Simulation summary

We ran revPBE on Sn2Mn3Ti3 (P-6m2) (remark: doubtful) and found that its magnetic moment is 0.71 μB per atom.
We ran PBE+D3(BJ) on TiPtTe4 (P2/m) (at 6 GPa) and found that its magnetic moment is 0.02 μB per atom.
When NiFe (P4mm) is calculated with DFT (LDA), the magnetic moment is 1.44 μB per atom. In experiments on Fe0.5Ni0.5 (alloy, Fm-3m), the saturation moment per atom is 1.56 μB (single crystal, 300 K, disordered, volume magnetization).
We ran AM05 on cubic double perovskite WMnSr2O6 and found that its magnetic moment is 0.47 μB per atom.
We ran DFT-PBEsol on V2Se5 (P2/m) (3 GPa) and found that its magnetic moment is 0.19 μB per atom.
When Sc5V2C7 (Cmmm) is calculated with DFT-PBE, the magnetic moment is 0.01 μB per atom.
When Mo2VAs (I-42m) is calculated with DFT-PBE, the magnetic moment is 0.00 μB per atom.
When VKAg2F6 (Fm-3m) is calculated with DFT-PBEsol, the magnetic moment is 0.16 μB per atom.
We ran DFT (r2SCAN) on CrReSr4O8 (P4/mmm) and found that its magnetic moment is 0.00 μB per atom.
We ran DFT-PBE on Ni2Fe (Cmmm) (-0.75% isotropic strain within the (100) plane) and found that its magnetic moment is 1.34 μB per atom. In experiments on unstrained Ni2Fe (alloy, Fm-3m), the saturation moment per atom is 1.444 μB (2 K, SQUID).
We ran DFT-PBE on Fe9LaSi4 (I4/mcm) and found that its magnetic moment is 0.79 μB per atom.
When FePd3 (C2/m) (at the lattice parameters of Ni3Fe) is calculated with DFT-PBEsol, the magnetic moment is 0.80 μB per atom. As measured, unstrained FePd3 (Cu3Au type, Pm-3m) has a saturation moment per atom of 1 μB (approximate value).
We ran WC on CrBr3 (R-3) and found that its magnetic moment is 0.75 μB per atom. Measurements on it find a saturation moment per atom of 0.75 μB (extrapolated to 0 K).
When Ni2PtFe9 (P4/mmm) (5 GPa) is calculated with DFT-PBEsol, the magnetic moment is 1.96 μB per atom.
We ran AM05 on Co2NiCu (R3m) (+2.4% biaxial strain in the (10-10) plane) and found that its magnetic moment is 0.92 μB per atom.
When NiRu (P3m1) is calculated with RPBE, the magnetic moment is 0.10 μB per atom.
We ran DFT-PBEsol on antiperovskite SnCo3C (+2.4% equibiaxial strain in (001), other strain components zero) and found that its magnetic moment is 0.38 μB per atom.
We ran PBE+D3(BJ) on VBiSe4 (P-6m2) (+1.5% isotropic strain within the (0001) plane) and found that its magnetic moment is 0.17 μB per atom.
When Cu2AgCo2 (R-3m) (+1.2% isotropic strain within the (0001) plane) is calculated with DFT-PBE, the magnetic moment is 0.67 μB per atom.
We ran DFT-PBE on MnFe2 (P-3m1) (-1.5% biaxial strain in the (0001) plane) and found that its magnetic moment is 1.68 μB per atom.
When MnCl2 (P42/nmc) is calculated with PBE+D3(BJ) (remark: not the ground state), the magnetic moment is 1.67 μB per atom.
When Mo4InSe8 (F-43m) (-1.5% uniaxial strain along [110]) is calculated with DFT-PBEsol (remark: doubtful: the cells may differ in a second way, such as a distortion that only some of them made, so their differences needn't come from the stated change), the magnetic moment is 0.07 μB per atom.
When CrYO3 (Pm-3m) (at the lattice parameters of YTiO3) is calculated with DFT (r2SCAN), the magnetic moment is 0.60 μB per atom.
We ran DFT-PBE on CuGd2O4 (I4/mmm) (-1.5% uniaxial deformation along [001], cell otherwise fixed) and found that its magnetic moment is 2.00 μB per atom.